{"compound": "Ga4PAsSb2", "space_group": "Pmm2, #25", "system": "+0.75% uniaxial deformation along [010]", "method": "PBEsol", "remark": "without LO-TO splitting", "top zone-centre optical mode [1/cm]": 318}
{"compound": "Ga2Al2TeS3Se2", "space_group": "P1, #1", "method": "HSE06", "remark": "without LO-TO splitting", "top zone-centre optical mode [1/cm]": 489}
{"compound": "ThSiSe", "space_group": "I4/mmm", "system": "+4.5% shear strain between [110] and [001]", "method": "r2SCAN", "remark": "without LO-TO splitting", "top zone-centre optical mode [1/cm]": 315}
{"compound": "NaTlSSe", "space_group": "I212121, #24", "method": "MACE-MPA-0 (machine-learned potential)", "remark": "doubtful: it relaxed to a cell whose proportions differ from the given one's by over 8%; without LO-TO splitting", "top zone-centre optical mode [1/cm]": 273}
{"compound": "ZrPdIn2", "space_group": "P4/mmm, #123", "method": "rev-vdW-DF2", "remark": "without LO-TO splitting", "top zone-centre optical mode [1/cm]": 176}
{"compound": "SiGe4C", "space_group": "P3m1", "system": "+2.25% uniaxial strain along [1-100], other dimensions held", "method": "PET-MAD-S 1.6 (machine-learned potential)", "remark": "without LO-TO splitting", "top zone-centre optical mode [1/cm]": 633}
{"compound": "Mg3HgTe4", "space_group": "P-43m", "system": "at 4 GPa", "method": "PET-OMat-S (machine-learned potential)", "remark": "without LO-TO splitting", "top zone-centre optical mode [1/cm]": 288}
{"compound": "Zr4N", "space_group": "Pm-3m", "method": "PET-OMat-S (machine-learned potential)", "remark": "without LO-TO splitting", "top zone-centre optical mode [1/cm]": 446}
{"compound": "zircon-type lutetium orthovanadate", "space_group": "I41/amd, #141", "system": "+1% uniaxial deformation along [110]", "lab value": "unstrained LuVO4 (I41/amd): highest zone-centre phonon 900 cm⁻¹ (single crystal, polarized micro-Raman spectroscopy)", "method": "r2SCAN", "remark": "without LO-TO splitting", "top zone-centre optical mode [1/cm]": 920}
{"compound": "Mg2HgZn5Se8", "space_group": "P3m1, #156", "system": "lattice fixed to that of Mg2HgZn5S8", "method": "r2SCAN", "remark": "without LO-TO splitting", "top zone-centre optical mode [1/cm]": 406}
{"compound": "AgIn5S8", "space_group": "P-42m, #111", "method": "PET-MAD-S 1.6 (machine-learned potential)", "remark": "without LO-TO splitting", "top zone-centre optical mode [1/cm]": 347}
{"compound": "ordered Zr0.25Ti0.75Si", "space_group": "Cm, #8", "system": "under uniaxial strain of +2% in the [100] direction, other dimensions fixed", "method": "PBEsol", "remark": "without LO-TO splitting", "top zone-centre optical mode [1/cm]": 459}
{"compound": "TcAgF6", "space_group": "R-3", "method": "PBEsol", "remark": "without LO-TO splitting", "top zone-centre optical mode [1/cm]": 609}
{"compound": "ordered In0.5Ga0.5N", "space_group": "P3m1, #156", "method": "r2SCAN", "remark": "without LO-TO splitting", "top zone-centre optical mode [1/cm]": 661}
{"compound": "zinc-blende beryllium sulfide", "space_group": "F-43m, #216", "method": "PET-MAD-S 1.6 (machine-learned potential)", "remark": "without LO-TO splitting", "top zone-centre optical mode [1/cm]": 569}
{"compound": "Si7C", "space_group": "Pmm2, #25", "system": "+1.2% uniaxial deformation along [010]", "method": "r2SCAN", "remark": "without LO-TO splitting", "top zone-centre optical mode [1/cm]": 691}
{"compound": "antimonselite (antimony triselenide)", "system": "-1% uniaxial deformation along [001]", "lab value": "Sb2Se3 (Pnma): highest zone-centre phonon 213 cm⁻¹ (at 300 K, by Raman spectroscopy, on a single crystal)", "method": "MACE-MPA-0+D3(BJ) (machine-learned potential)", "remark": "without LO-TO splitting", "top zone-centre optical mode [1/cm]": 202}
{"compound": "CaPdP", "space_group": "P63/mmc, #194", "method": "PBEsol", "remark": "without LO-TO splitting", "top zone-centre optical mode [1/cm]": 343}
{"compound": "Zn3In", "space_group": "I4/mmm, #139", "method": "MACE-MPA-0 (machine-learned potential)", "remark": "without LO-TO splitting", "top zone-centre optical mode [1/cm]": 139}
{"compound": "ordered Sc0.5Al0.5N", "space_group": "R3m, #160", "system": "under an applied pressure of 3 GPa", "method": "PBEsol", "remark": "without LO-TO splitting", "top zone-centre optical mode [1/cm]": 703}
{"compound": "NaScO2", "space_group": "I-42d, #122", "method": "HSE06", "remark": "without LO-TO splitting", "top zone-centre optical mode [1/cm]": 694}
{"compound": "ordered Sn0.25Ge1.75Pb", "space_group": "P3m1, #156", "method": "PET-MAD-S 1.6 (machine-learned potential)", "remark": "without LO-TO splitting", "top zone-centre optical mode [1/cm]": 256}
{"compound": "CaPdGa6", "space_group": "P4/mmm, #123", "method": "r2SCAN", "remark": "without LO-TO splitting", "top zone-centre optical mode [1/cm]": 254}
{"compound": "γ-TaNO", "system": "-1.5% uniaxial deformation along [001]", "lab value": "unstrained TaNO (P21/c): highest zone-centre phonon 835 cm⁻¹ (powder, Raman at ambient conditions)", "method": "r2SCAN", "remark": "without LO-TO splitting", "top zone-centre optical mode [1/cm]": 970}